DFT results

According to HSE06, rhombohedral Mg2MnWO6 (R3) has an average volume per atom of 11 Å3/atom.
At the r2SCAN level, CuPdY (Cmcm) shows an average volume per atom of 19 Å3/atom.
According to r2SCAN, Sr$_{6}$ScAlB$_{6}$O$_{18}$ (R$\bar{3}$) has an average volume per atom of 12 Å3/atom.
At the r2SCAN level, Nb$_{3}$K$_{2}$F$_{9}$ (P$\bar{1}$) shows an average volume per atom of 16 Å3/atom.
According to HSEsol, sodalite-type tetracalcium trialuminate has an average volume per atom of 15 Å3/atom. When Ca4Al6O13 (I-43m) is measured, the volume is 15.12 Å³/atom (diffraction).
At the r²SCAN+rVV10 level, GaGe$_{2}$Sb (R3m) shows an average volume per atom of 26 Å3/atom.
At the r²SCAN+rVV10 level, Bi$_{2}$BaF$_{8}$ (C2/m) shows an average volume per atom of 15 Å3/atom.
According to r2SCAN, InHgCuTe$_{3}$ (Cm) has an average volume per atom of 32 Å3/atom.
According to LDA, Pt$_{7}$Ru (Fm$\bar{3}$m) has an average volume per atom of 15 Å3/atom.
At the r²SCANh level, GaCdSbTe (R3m) shows an average volume per atom of 32 Å3/atom.
According to r2SCAN, VZrN (P4/nmm) has an average volume per atom of 13 Å3/atom.
According to r2SCAN, TaZn7Ge8As12P4 (P1) has an average volume per atom of 22 Å3/atom.
At the r2SCAN level, MnCaGe$_{2}$O$_{6}$ (C2/c) shows an average volume per atom of 12 Å3/atom.
According to r2SCAN, Cu$_{3}$SbSe$_{4}$ (I$\bar{4}$2m) has an average volume per atom of 23 Å3/atom. Experimentally, it has a volume of 22.59 Å³/atom (diffraction).
According to r2SCAN, AlFe$_{2}$Tb (P$\bar{3}$m1) has an average volume per atom of 17 Å3/atom.
According to r²SCAN+rVV10, V$_{3}$O$_{8}$H (P2$_{1}$/m) has an average volume per atom of 11 Å3/atom.
At the r2SCAN level, rubidium diuranate (P2$_{1}$/c) shows an average volume per atom of 18 Å3/atom. As measured, it has a volume of 17.53 Å³/atom (diffraction).
According to r2SCAN, YNi6Ge4 (R-3m) has an average volume per atom of 13 Å3/atom.
At the r²SCAN+rVV10 level, ZrAg$_{2}$F$_{7}$ (P2$_{1}$/c) shows an average volume per atom of 13 Å3/atom.
At the r²SCANh level, VLa$_{12}$Sb$_{3}$O$_{28}$ (C2/m) (no spin) shows an average volume per atom of 15 Å3/atom.
At the r2SCAN level, Fe2Zn5 (P3m1) shows an average volume per atom of 14 Å3/atom.
According to r2SCAN, alpha-NiS (P63/mmc) has an average volume per atom of 14 Å3/atom. Measurements on it find a volume of 13.60 Å³/atom (diffraction).
At the r2SCAN level, Hg3O(AsO4) (P21/c) shows an average volume per atom of 16 Å3/atom.
According to r2SCAN, CoY$_{4}$Se$_{3}$ (P2/c) has an average volume per atom of 24 Å3/atom.
According to HSE06, ordered Mg$_{0.25}$Zn$_{0.75}$O (Pmn2$_{1}$) has an average volume per atom of 12 Å3/atom.
According to r²SCAN+rVV10, Sc$_{3}$S$_{4}$ (I4/mmm) has an average volume per atom of 19 Å3/atom.
According to r2SCAN, PaMgPt2 (Fm-3m) has an average volume per atom of 19 Å3/atom.
At the r²SCAN+rVV10 level, InSb2Se3 (C2/m) shows an average volume per atom of 32 Å3/atom.
According to r2SCAN, Sc$_{2}$B (R$\bar{3}$m) has an average volume per atom of 20 Å3/atom.
At the r2SCAN level, Sr5Fe5O14 (C2/m) shows an average volume per atom of 12 Å3/atom.
At the r2SCAN level, Al$_{2}$Ga$_{9}$Y$_{3}$ (Immm) shows an average volume per atom of 19 Å3/atom.
At the r2SCAN level, CdMgHo (P$\bar{6}$2m) shows an average volume per atom of 24 Å3/atom.